First-principles data

According to PET-OMat-S (machine-learned potential), In4AlP5 [R3m] has a bulk modulus of 62 GPa.

Measurements on unstrained MnPd (Pm-3m) find a volume of 15.63 Å³/atom (diffraction). At the SevenNet-0 (machine-learned potential) level, B2 MnPd ((110) plane strained biaxially by +1.5%) shows a volume of 15.5 Å³/atom.

Experimentally, InP (F-43m) has a volume of 25.27 Å³/atom (diffraction). According to GFN1-xTB (tight binding), zinc-blende InP [F-43m] has a volume of 26.7 Å³/atom.

According to SCAN, Pb2MnNbSi2 [C2/m] has a magnetic moment of 0.58 μB/atom.

According to PBEsol, TiAlO3 [R3c] has a density of 4.306 g/cm³, a mean distance to the nearest neighbour of 1.899 Å, a lattice constant a of 4.962 Å, a lattice constant c of 13.33 Å and a mean distance from the Ti site to its 6 nearest neighbours of 2.042 Å.

According to PBE, Pt4SiGe3 [Pm] ((001) plane strained biaxially by -2.4%) has a lattice constant a of 5.404 Å, a lattice constant b of 3.685 Å, a lattice constant c of 7.387 Å, a density of 11.69 g/cm³, a mean distance to the nearest neighbour of 2.454 Å and a shortest distance from Si to its first shell of neighbours of 2.377 Å.

According to PBEsol, NiPd2RuSi4 [Pm] (+1.2% strain applied along the [100] axis) has a density of states within about 0.2 eV of the Fermi level of 0.244 states/eV per atom, an energy relative to the unstrained cell of 1.034 meV/atom and a uniaxial stress, positive in tension of 2.163 GPa.

At the PBEsol level, CdGeAs2 [Fdd2] shows a volume of 25.1 Å³/atom.

According to TPSS, Hf2CSi [Pmmn] (at 3 GPa) has a density of states within about 0.2 eV of the Fermi level of 0.247 states/eV per atom.

At the LDA level, AlBe [P-6m2] (P = 4 GPa) shows a lattice constant a of 2.656 Å, a lattice constant c of 3.898 Å, a density of 2.510 g/cm³, a mean distance to the nearest neighbour of 2.480 Å, a shortest distance from Be to its first shell of neighbours of 2.480 Å and a longest distance from Be to its first shell of neighbours of 2.656 Å.

According to PBE, Al2GaInO6 [R3] (remark: without LO-TO splitting) has a highest zone-center phonon of 665 cm-1.

At the PET-MAD-S 1.6 (machine-learned potential) level, Zn3LaPAs2 [P-6m2] shows a formation energy of -0.46 eV/atom.

According to PBE, ZrHfO4 [Cmmm] ((001) plane strained biaxially by +0.5%) has a volume of 13.0 Å³/atom.

At the MACE-MPA-0 (machine-learned potential) level, AlGaAg2S4 [I-4] shows a formation energy of -0.65 eV/atom.

At the PBEsol level, ZnMg2O3 [P-3m1] ((0001) plane strained biaxially by -1.6%) shows an energy relative to the unstrained cell of 5.984 meV/atom and a mean in-plane stress, positive in tension of -6.343 GPa.

At the PBEsol level, Sn2ScSrSi2 [Amm2] shows a volume of 22.7 Å³/atom.